compound  symmetry  case  functional  result  lab value
SnSi3O8  P-4  -  PBE  density 2.744 g/cm^3; average nearest-neighbor distance ⟨dNN⟩ 1.659 Å; unit-cell parameter a 5.056 Å; c 7.836 Å; average of the 4 shortest interatomic distances from the Sn site 1.939 Å  -
Ni2CoRuB4  Pm  -  PBE  density 7.857 g/cm^3; average nearest-neighbor distance ⟨dNN⟩ 1.974 Å; unit-cell parameter a 4.029 Å; unit-cell edge length b 3.045 Å; c 5.524 Å; cell angle beta (conventional cell) 91.27 °  -
B1 cadmium sulphide  -  started as rocksalt  PBE+D3(BJ)  density 6.019 g/cm^3; average nearest-neighbor distance ⟨dNN⟩ 2.711 Å; unit-cell parameter a 5.422 Å; shortest Cd nearest-neighbor distance 2.711 Å  a = 5.464 Å (powder); CdS (greenockite, hexagonal, P63mc): density 4.82 g/cm³
Sr2GaSbO6  P4/mbm  -  PBEsol  density 6.257 g/cm^3; average nearest-neighbor distance ⟨dNN⟩ 2.090 Å; unit-cell parameter a 5.493 Å; c 8.140 Å  Sr2GaSbO6 (tetragonal, I4/m): density 6.22 g/cm³